Calculated properties

r2SCAN meta-GGA run on CaHg2(11-22) [P6/mmm] finished: work function = 3.29 eV
r2SCAN+rVV10 run on LiMgPdSn-type TiFeCoAl(210), no spin finished: surface energy = 3.55 J/m2
r2SCAN meta-GGA run on Cu3TaTe2Se2 [Cmm2] finished: density = 6.61 g/cm³, energy above competing phases = 2 meV/atom, cohesive energy = 4.12 eV/atom
r2SCAN+rVV10 run on CuNb2Te4 [Pm], Vac_{Cu}^0, Cu-rich finished: formation energy = 0.05 eV
r2SCAN meta-GGA run on La2Ni4ZnSi3 [P4mm] (remark: the magnetic order is undecided) finished: largest atomic moment = 0.40 μB, magnetisation = 0.06 T, size of the spin polarisation at Fermi level = 13 %, lead of parallel spins over the best other order = 0.0 meV per magnetic atom
r2SCAN meta-GGA run on akimotoite (magnesium metasilicate) [R-3] finished: theoretical band gap = 7.12 eV [lab value: MgSiO3 (enstatite, Pbca): band gap 8.8 eV (300 K, normal-incidence specular reflectance)]
r2SCAN meta-GGA run on Tl2HfTe3(10-1) [P2_1/m] finished: surface energy = 0.14 J/m2
r2SCAN+rVV10 run on Hf5Pb2 [Cmcm] finished: magnetic moment = 0.00 μB/atom
B3LYP run on sodium tantalate (NaTaO3) [R-3c] finished: volume = 12.1 Å³/atom [lab value: NaTaO3 (Pnma): volume 12.54 Å³/atom (diffraction)]
r2SCANh run on thortveitite-type Mg2As2O7 [C2/m] (remark: without LO-TO splitting) finished: highest zone-center phonon = 1033 cm-1 [lab value: highest zone-centre phonon 1006 cm⁻¹ (powder, highest infrared absorption maximum)]
r2SCAN+rVV10 run on Sc2GeSe [I41/amd] finished: density = 4.87 g/cm³, energy above competing phases = -2 meV/atom, cohesive energy = 5.24 eV/atom, states at Fermi level = 0.14 per eV per atom
r2SCAN meta-GGA run on BaAlGeF [P4/nmm] finished: shear modulus = 31 GPa, Young's modulus = 77 GPa
HSE06 hybrid DFT run on Ba5Nb4O15 [P-3m1] finished: formation energy = -3.02 eV/atom
r2SCAN+rVV10 run on Cs2AgBiCl6 double perovskite [Fm-3m] finished: bulk modulus = 32 GPa
HSE06 with independent particles run on CdSiAsP [I2_12_12_1], wavelength: 1550 finished: absorption coefficient at 1550 nm on HSE06's bands = 0 per μm, electronic permittivity by independent particles on HSE06's bands = 9.13
r2SCAN meta-GGA run on chalcopyrite silver aluminium sulfide finished: electronic permittivity = 5.29
r2SCAN meta-GGA run on ScZnIn [P-62m] finished: formation energy = -0.41 eV/atom
r2SCAN meta-GGA run on LaCu3Al2(201) [Cmmm] finished: surface energy = 1.37 J/m2
r2SCAN+rVV10 run on LiTaTeO6 [R3] finished: density = 6.80 g/cm³, energy above competing phases = -17 meV/atom, cohesive energy = 5.42 eV/atom
r2SCAN+rVV10 run on La3InTe6 [Cmc2_1] finished: density = 5.88 g/cm³, energy above competing phases = 40 meV/atom, cohesive energy = 4.52 eV/atom
r2SCAN+rVV10 run on Rb2HfS3 [Pnma], (120) surface finished: surface energy = 0.41 J/m2
r2SCAN+rVV10 run on Sr3TaSb3O [Pnma] finished: density = 5.31 g/cm³, energy above competing phases = 60 meV/atom, cohesive energy = 4.59 eV/atom
r2SCAN meta-GGA run on CaMoO3 [Pnma] finished: volume = 11.8 Å³/atom [lab value: volume 11.84 Å³/atom (diffraction)]
r2SCAN meta-GGA run on TiNiZn3 [P4/nmm] finished: formation energy = -0.22 eV/atom